Computed values

## Hf2CuZn6 (space group P-3m1)
r²SCAN results
lattice constant a: 5.350 Å
lattice constant c: 5.581 Å
ρ: 9.755 g/cm^3
average nearest-neighbor distance: 2.538 Å
shortest nearest-neighbor distance: 2.435 Å

## cubic Laves phase TiCr<sub>2</sub>, Si<sub>Cr</sub>, on 1 of 16 sublattice sites
r²SCAN results
lattice constant a: 6.825 Å
average of the 6 shortest interatomic distances from the doping site: 2.452 Å
ΔV/V (per-atom volumes): 0.066 %

## Cu4Ga3AlSe8 (space group P1), As substituting for Se (site 4 of 8), 1 in 16
r²SCAN results
lattice constant a: 5.602 Å
cell length b: 6.818 Å
lattice constant c: 10.46 Å
average of the 4 shortest interatomic distances from the doping site: 2.360 Å
ΔV/V (per-atom volumes): -0.005 %

## D8m Mo<sub>5</sub>Si<sub>3</sub>, Ge<sub>Si</sub> (next to 8 Mo and 2 Si), on 1 of 18 sublattice sites
r²SCAN results
lattice constant a: 9.654 Å
lattice constant c: 4.899 Å
average of the 10 shortest interatomic distances from the doping site: 2.594 Å
ΔV/V (per-atom volumes): 0.363 %

## Cu2TiSeTe2 (space group Cmc21)
r²SCAN results
lattice constant a: 12.73 Å
cell length b: 6.452 Å
lattice constant c: 6.305 Å
ρ: 6.529 g/cm^3
average nearest-neighbor distance: 2.461 Å
average bond length from Ti to its 10 closest atoms: 2.912 Å

## In<sub>5</sub>Ga<sub>3</sub>P<sub>4</sub>As<sub>4</sub> (space group R3m)
r²SCAN results
lattice constant a: 4.129 Å
lattice constant c: 81.21 Å

## Ta<sub>2</sub>MoCo<sub>9</sub> (space group P-3m1)
r²SCAN results
lattice constant a: 5.069 Å
lattice constant c: 6.206 Å

## ilmenite-type MgGeO<sub>3</sub>, Co<sub>Mg</sub>, 12.5% Co doping
HSE results
lattice constant a: 4.938 Å
lattice constant c: 13.77 Å
average of the 6 shortest interatomic distances from the doping site: 2.121 Å
ΔV/V (per-atom volumes): 0.223 %

## Li2Ti6O13 (space group C2/m)
r²SCAN results
lattice constant a: 15.39 Å
cell length b: 3.752 Å
lattice constant c: 9.166 Å
lattice angle β of the conventional cell: 99.39 degrees
lab value: a = 15.35, b = 3.753, c = 9.146 Å (295 K, neutron powder diffraction, on the paper's own axes)

## Cu<sub>2</sub>CdSnTe<sub>4</sub> (space group I-42m), Fe<sub>Cu</sub>, 12.5% Fe doping
r²SCAN results
lattice constant a: 6.266 Å
lattice constant c: 12.40 Å
average of the 4 shortest interatomic distances from the doping site: 2.618 Å
ΔV/V (per-atom volumes): 0.650 %

## Pd<sub>7</sub>BiAs<sub>2</sub> (space group Fmmm)
r²SCAN results
lattice constant a: 5.664 Å
cell length b: 5.999 Å
lattice constant c: 20.03 Å

## HfInN<sub>2</sub> (space group P4/nmm)
r²SCAN results
lattice constant a: 3.207 Å
lattice constant c: 9.475 Å
ρ: 10.95 g/cm^3
average nearest-neighbor distance: 2.270 Å
average bond length from Hf to its 6 closest atoms: 2.301 Å

## monoclinic AlNbO4 (space group C2/m), Sn substituting for Nb, 16.7% Sn
r²SCAN results
lattice constant a: 12.15 Å
cell length b: 3.778 Å
lattice constant c: 6.500 Å
average of the 6 shortest interatomic distances from the doping site: 2.052 Å
ΔV/V (per-atom volumes): 0.938 %

## Co<sub>3</sub>Pt<sub>2</sub>NiSi<sub>3</sub> (space group P3m1), In<sub>Si</sub> (next to 7 Co and 1 Pt), on 1 of 12 sublattice sites
r²SCAN results
lattice constant a: 3.845 Å
lattice constant c: 9.431 Å
average of the 8 shortest interatomic distances from the doping site: 2.508 Å
ΔV/V (per-atom volumes): 2.566 %

## HgSe (space group Pnma)
r²SCAN+D3(BJ) results
lattice constant a: 8.409 Å
cell length b: 4.162 Å
lattice constant c: 6.320 Å

## TaPd (space group P4/nmm), Na<sub>Ta</sub>, on 1 of 16 sublattice sites
r²SCAN results
lattice constant a: 3.279 Å
lattice constant c: 6.111 Å
average of the 14 shortest interatomic distances from the doping site: 2.998 Å
ΔV/V (per-atom volumes): 0.229 %

## Nb3CoBi (space group P21/m)
r²SCAN results
lattice constant a: 7.352 Å
cell length b: 3.689 Å
lattice constant c: 7.533 Å
ρ: 9.765 g/cm^3
average nearest-neighbor distance: 2.541 Å
lattice angle β of the conventional cell: 114.5 degrees

## Pt3Cu2 (space group P4/m)
r²SCAN results
lattice constant a: 6.118 Å
lattice constant c: 3.717 Å
ρ: 17.00 g/cm^3
average nearest-neighbor distance: 2.658 Å
shortest nearest-neighbor distance: 2.650 Å

## PdGeSe<sub>4</sub> (space group P-1)
rVV10 results
lattice constant a: 3.730 Å
cell length b: 6.102 Å
lattice constant c: 6.444 Å

## Cs2LiBiCl6 (space group Fm-3m)
r²SCAN results
lattice constant a: 10.59 Å

## Cd3Hg4STe6 (space group Cm), Li substituting for Hg (site 4 of 4), 12.5% Li
r²SCAN results
lattice constant a: 15.11 Å
cell length b: 4.508 Å
lattice constant c: 13.76 Å
average of the 4 shortest interatomic distances from the doping site: 2.722 Å
ΔV/V (per-atom volumes): -1.504 %

## scheelite-type YVO<sub>4</sub>
HSE results
lattice constant a: 5.015 Å
lattice constant c: 11.21 Å
ρ: 4.803 g/cm^3
average nearest-neighbor distance: 1.816 Å
shortest nearest-neighbor distance: 1.709 Å
lab value: a = 5.04, c = 11.24 Å (powder, X-ray diffraction); YVO4 (I41/amd): density 4.22 g/cm³ (298 K)

## CuFe2S3 (space group Pnma), Cl substituting for S (next to 2 Cu and 2 Fe), 1 in 12
GGA-PBEsol results
remark: doubtful: the run may have ended in a false, metastable or unconverged electronic or spin state
lattice constant a: 5.918 Å
cell length b: 9.603 Å
lattice constant c: 6.328 Å
average of the 4 shortest interatomic distances from the doping site: 2.356 Å
ΔV/V (per-atom volumes): 2.423 %

## Co4Pt3Pd (space group P4/mmm)
r²SCAN results
lattice constant a: 2.670 Å
lattice constant c: 14.93 Å

## CeMnSi (space group P4/nmm)
r²SCAN results
lattice constant a: 4.150 Å
lattice constant c: 6.435 Å
lab value: a = 4.125 Å

## B20 PtAl (space group P213)
GGA-PBEsol results
lattice constant a: 4.868 Å
lab value: a = 4.863 Å (FeSi type, powder XRD with LaB6 standard)

## Ti<sub>4</sub>Ga<sub>2</sub>AlGe<sub>5</sub> (space group C2), Hf<sub>Ti</sub> (12-fold site), on 1 of 16 sublattice sites
r²SCAN results
lattice constant a: 5.243 Å
cell length b: 5.243 Å
lattice constant c: 14.24 Å
average of the 12 shortest interatomic distances from the doping site: 2.942 Å
ΔV/V (per-atom volumes): 0.724 %

## Hf<sub>3</sub>Ti<sub>2</sub>C<sub>5</sub> (space group C2/m), Ta<sub>Ti</sub>, on 1 of 6 sublattice sites
r²SCAN results
lattice constant a: 5.556 Å
cell length b: 16.02 Å
lattice constant c: 3.208 Å
average of the 6 shortest interatomic distances from the doping site: 2.250 Å
ΔV/V (per-atom volumes): 0.375 %

## MgRu<sub>2</sub>Ge<sub>2</sub> (space group I4/mmm), Mn<sub>Mg</sub>, on 1 of 5 sublattice sites
r²SCAN results
lattice constant a: 4.209 Å
lattice constant c: 9.530 Å
average of the 18 shortest interatomic distances from the doping site: 3.232 Å
ΔV/V (per-atom volumes): -0.367 %

## BaMgAgGe<sub>2</sub> (space group I-4m2), Sn<sub>Ge</sub>, on 1 of 10 sublattice sites
r²SCAN results
lattice constant a: 4.609 Å
lattice constant c: 11.33 Å
average of the 5 shortest interatomic distances from the doping site: 2.840 Å
ΔV/V (per-atom volumes): 1.863 %

## ZrIrP (space group Pnma)
r²SCAN results
lattice constant a: 6.529 Å
cell length b: 3.829 Å
lattice constant c: 7.379 Å
ρ: 11.32 g/cm^3
average nearest-neighbor distance: 2.524 Å
shortest nearest-neighbor distance: 2.436 Å

## δ′-Ti<sub>2</sub>N, Al<sub>Ti</sub>, 25% Al doping
r²SCAN results
lattice constant a: 4.101 Å
lattice constant c: 8.656 Å
average of the 3 shortest interatomic distances from the doping site: 2.051 Å
ΔV/V (per-atom volumes): -3.547 %